{"compound": "Cu₃BaO₄", "space_group": "#223", "expt.": "Cu3BaO4 (Cmmm): volume = 14.80 Å³/atom (diffraction)", "method": "PBEsol", "atomic volume [Å³/atom]": 12.3}